Calculated properties

argutite (germanium oxide), started as rutile by r²SCAN (remark: doubtful: it includes the strain energy of another functional's geometry) => formation energy from the elements -1.81 eV atom⁻¹ [measured: formation enthalpy = -580.1 kJ/mol (298.15 K)]
Ga3PAs2 (Cm) by MACE-MPA-0 (machine-learned potential) (remark: without LO-TO splitting) => top zone-centre optical mode 335 1/cm
RhCo (#221) by PBEsol => net magnetic moment μ 1.58 Bohr magnetons per atom
M'-yttrium orthotantalate (#13) by r²SCAN => a-axis lattice constant 5.121 Å, unit-cell parameter b 5.465 Å, c lattice constant 5.311 Å, ρ_calc 7.507 g cm⁻³, avg. NN distance r_NN 1.979 Å, β angle of the conventional unit cell 96.44 degrees [measured: a = 5.295, b = 5.46, c = 5.108 Å (M' monoclinic, 300 K, P2/a setting, powder XRD, on the paper's own axes); YTaO4 (M' monoclinic, P2/c): density = 7.55 g/cm³ (lightly doped phosphor)]